First-principles data

Compound & Space group & Functional & Result & observed \\
\hline
CsGa(SeO4)2 & C2/m & r2SCAN meta-GGA & Ga quadrupolar coupling constant CQ (absolute value) 5.83 MHz; highest zero-field quadrupole resonance frequency of the Ga nuclei 3.02 MHz; principal component of the electric field gradient at the selenium site -5.68 ×10²¹ V/m²; electric field gradient asymmetry η at the selenium nucleus 0.34 & - \\
ZrTi6Bi6 & P6/mmm & r2SCAN meta-GGA & Ti quadrupolar coupling constant CQ (absolute value) 28.0 MHz; highest zero-field quadrupole resonance frequency of the Ti nuclei 5.51 MHz & - \\
SrRh6GeSb3 & P-6m2 & r2SCAN meta-GGA & Ge quadrupolar coupling constant CQ (absolute value) 5.88 MHz; highest zero-field quadrupole resonance frequency of the Ge nuclei 0.979 MHz; principal component of the electric field gradient at the antimony site 11.4 ×10²¹ V/m²; electric field gradient asymmetry η at the antimony nucleus 0.74; Sb quadrupolar coupling constant CQ (absolute value) 150 MHz; highest zero-field quadrupole resonance frequency of the Sb nuclei 41.5 MHz & - \\
GaN & P42/mnm & r2SCAN meta-GGA & N quadrupolar coupling constant CQ (absolute value) 0.219 MHz; highest zero-field quadrupole resonance frequency of the N nuclei 0.208 MHz & GaN (P63mc): quadrupole coupling = 0.0241 MHz (for N, for ¹⁴N, at 296 K, on a film) \\
orthorhombic NiGe & Pnma & r2SCAN meta-GGA & Ge quadrupolar coupling constant CQ (absolute value) 30.1 MHz; highest zero-field quadrupole resonance frequency of the Ge nuclei 4.68 MHz & - \\
Na2CuPdBr6 & P21/c & r2SCAN+U+rVV10 & Cu quadrupolar coupling constant CQ (absolute value) 10.2 MHz; highest zero-field quadrupole resonance frequency of the Cu nuclei 5.20 MHz & - \\
Ag9ZnAl2 & P4/mmm & r2SCAN meta-GGA & Al quadrupolar coupling constant CQ (absolute value) 0.192 MHz; highest zero-field quadrupole resonance frequency of the Al nuclei 0.058 MHz & - \\
Sr5GeSb2 & Pnma & r2SCAN+rVV10 & Sb quadrupolar coupling constant CQ (absolute value) 61.4 MHz; highest zero-field quadrupole resonance frequency of the Sb nuclei 16.4 MHz & - \\
VCoGa & P-62m & r2SCAN meta-GGA & Ga quadrupolar coupling constant CQ (absolute value) 32.1 MHz; highest zero-field quadrupole resonance frequency of the Ga nuclei 16.1 MHz & - \\
Na2TiSb2S6 & C2/m & r2SCAN meta-GGA & Ti quadrupolar coupling constant CQ (absolute value) 14.9 MHz; highest zero-field quadrupole resonance frequency of the Ti nuclei 3.19 MHz; principal component of the electric field gradient at the antimony site 3.96 ×10²¹ V/m²; electric field gradient asymmetry η at the antimony nucleus 0.18; Sb quadrupolar coupling constant CQ (absolute value) 52.0 MHz; highest zero-field quadrupole resonance frequency of the Sb nuclei 15.5 MHz & - \\
Ca2MgAl2 & Immm & r2SCAN meta-GGA & Mg quadrupolar coupling constant CQ (absolute value) 8.89 MHz; highest zero-field quadrupole resonance frequency of the Mg nuclei 2.66 MHz; principal component of the electric field gradient at the aluminum site -1.15 ×10²¹ V/m²; electric field gradient asymmetry η at the aluminum nucleus 0.84; Al quadrupolar coupling constant CQ (absolute value) 4.09 MHz; highest zero-field quadrupole resonance frequency of the Al nuclei 1.11 MHz & - \\
MnInSn2Se4 & P2/m & r2SCAN+rVV10 & In quadrupolar coupling constant CQ (absolute value) 27.8 MHz; highest zero-field quadrupole resonance frequency of the In nuclei 4.55 MHz & - \\
LaYCoCu & Amm2 & r2SCAN meta-GGA & Cu quadrupolar coupling constant CQ (absolute value) 38.9 MHz; highest zero-field quadrupole resonance frequency of the Cu nuclei 19.6 MHz & - \\
CuIn2PS2 & I-4m2 & r2SCAN meta-GGA & In quadrupolar coupling constant CQ (absolute value) 74.0 MHz; highest zero-field quadrupole resonance frequency of the In nuclei 11.3 MHz; principal component of the electric field gradient at the phosphorus site 1.30 ×10²¹ V/m²; electric field gradient asymmetry η at the phosphorus nucleus 0.00; principal component of the electric field gradient at the sulfur site -6.02 ×10²¹ V/m²; electric field gradient asymmetry η at the sulfur nucleus 0.96 & - \\
Ba3Ca3As4P2 & P-62m & r2SCAN+rVV10 & Ca quadrupolar coupling constant CQ (absolute value) 1.25 MHz; highest zero-field quadrupole resonance frequency of the Ca nuclei 0.261 MHz; principal component of the electric field gradient at the arsenic site 28.2 ×10²¹ V/m²; electric field gradient asymmetry η at the arsenic nucleus 0.00; As quadrupolar coupling constant CQ (absolute value) 212 MHz; highest zero-field quadrupole resonance frequency of the As nuclei 106 MHz & - \\
Y4RuCu2Zn & R-3m & r2SCAN meta-GGA & Cu quadrupolar coupling constant CQ (absolute value) 1.26 MHz; highest zero-field quadrupole resonance frequency of the Cu nuclei 0.631 MHz; principal component of the electric field gradient at the zinc site -0.75 ×10²¹ V/m²; electric field gradient asymmetry η at the zinc nucleus 0.00; Zn quadrupolar coupling constant CQ (absolute value) 2.21 MHz; highest zero-field quadrupole resonance frequency of the Zn nuclei 0.662 MHz & - \\
Hf6NiGe2 & P-62m & r2SCAN meta-GGA & Ge quadrupolar coupling constant CQ (absolute value) 20.8 MHz; highest zero-field quadrupole resonance frequency of the Ge nuclei 3.46 MHz & - \\
Y4InAlO & Cmcm & r2SCAN meta-GGA & Al quadrupolar coupling constant CQ (absolute value) 2.63 MHz; highest zero-field quadrupole resonance frequency of the Al nuclei 0.783 MHz; principal component of the electric field gradient at the oxygen site 4.08 ×10²¹ V/m²; electric field gradient asymmetry η at the oxygen nucleus 0.00; O quadrupolar coupling constant CQ (absolute value) 2.53 MHz; highest zero-field quadrupole resonance frequency of the O nuclei 0.758 MHz & - \\
olivine-type NaEuGeO4 & - & r2SCAN meta-GGA & Ge quadrupolar coupling constant CQ (absolute value) 24.2 MHz; highest zero-field quadrupole resonance frequency of the Ge nuclei 3.71 MHz & - \\
Ba2SrIn2Sb4 & C2/m & r2SCAN+rVV10 & Sr quadrupolar coupling constant CQ (absolute value) 37.5 MHz; highest zero-field quadrupole resonance frequency of the Sr nuclei 6.25 MHz; principal component of the electric field gradient at the indium site -7.05 ×10²¹ V/m²; electric field gradient asymmetry η at the indium nucleus 0.73; In quadrupolar coupling constant CQ (absolute value) 132 MHz; highest zero-field quadrupole resonance frequency of the In nuclei 20.9 MHz & - \\
Ca3CuIn3Ge2 & P-62m & r2SCAN meta-GGA & Cu quadrupolar coupling constant CQ (absolute value) 3.99 MHz; highest zero-field quadrupole resonance frequency of the Cu nuclei 1.99 MHz; principal component of the electric field gradient at the indium site -8.06 ×10²¹ V/m²; electric field gradient asymmetry η at the indium nucleus 0.11; In quadrupolar coupling constant CQ (absolute value) 151 MHz; highest zero-field quadrupole resonance frequency of the In nuclei 25.1 MHz & - \\
Ta2VS6 & Cm & r2SCAN+rVV10 & V quadrupolar coupling constant CQ (absolute value) 4.69 MHz; highest zero-field quadrupole resonance frequency of the V nuclei 1.00 MHz & - \\
Cu2Al2Se3S & C2 & r2SCAN meta-GGA & Al quadrupolar coupling constant CQ (absolute value) 1.02 MHz; highest zero-field quadrupole resonance frequency of the Al nuclei 0.303 MHz; principal component of the electric field gradient at the sulfur site -4.05 ×10²¹ V/m²; electric field gradient asymmetry η at the sulfur nucleus 0.91; S quadrupolar coupling constant CQ (absolute value) 6.80 MHz; highest zero-field quadrupole resonance frequency of the S nuclei 3.83 MHz & - \\
LaTiGe & I4/mmm & r2SCAN meta-GGA & Ti quadrupolar coupling constant CQ (absolute value) 5.44 MHz; highest zero-field quadrupole resonance frequency of the Ti nuclei 1.15 MHz; principal component of the electric field gradient at the germanium site 0.66 ×10²¹ V/m²; electric field gradient asymmetry η at the germanium nucleus 0.00; Ge quadrupolar coupling constant CQ (absolute value) 3.13 MHz; highest zero-field quadrupole resonance frequency of the Ge nuclei 0.522 MHz & - \\